compound; space group; case; theory; remark; highest phonon wavenumber at q = 0 (without LO–TO splitting) [1/cm]; measured
NbOsSb; F-43m; -; PBEsol; without LO-TO splitting; 200; -
cubic FeNi7; Fm-3m; fixed FePd7 cell; r2SCAN; without LO-TO splitting; 130; -
monoclinic Ag2SiS3; Cc; -1% [010] uniaxial strain; PBEsol; without LO-TO splitting; 563; -
tetragonal ZnSb2; I4122; -; r2SCAN; without LO-TO splitting; 176; -
trigonal InGeCrF6; P3; -0.75% [11-20] uniaxial strain; r2SCAN+rVV10; without LO-TO splitting; 577; -
VCr; Pm-3m; -; PBEsol; without LO-TO splitting; 324; -
tetragonal Zn3SSe2; I-4m2; -; PET-OMat-S (machine-learned potential); without LO-TO splitting; 281; -
tetragonal Mg5STe4; I-4m2; -; r2SCAN; without LO-TO splitting; 316; -
tetragonal aluminium arsenide; P4/nmm; -; rev-vdW-DF2; without LO-TO splitting; 381; AlAs (zinc blende, F-43m): highest zone-centre phonon 363 cm⁻¹ (Raman)
tetragonal Ta2Ge3; I4/mmm; -; PET-OMat-S (machine-learned potential); without LO-TO splitting; 203; -
Rb2Zn2PAs; P-6m2; -; PBEsol; without LO-TO splitting; 286; -
orthorhombic Au3Cu5; Cmmm; -2.4% biaxial strain parallel to (001); r2SCAN; without LO-TO splitting; 219; -
orthorhombic ScZnGaAl; Pmmm; -; LDA; without LO-TO splitting; 330; -
monoclinic PbZn3Se2Te2; Cm; -; PET-OMAD-S (machine-learned potential); without LO-TO splitting; 220; -
trigonal Al6P3AsSb2; P3m1; -0.5% [0001] uniaxial strain; r2SCAN; without LO-TO splitting; 455; -
triclinic TlHGeF6; P1; -; SevenNet-0 (machine-learned potential); without LO-TO splitting; 2423; -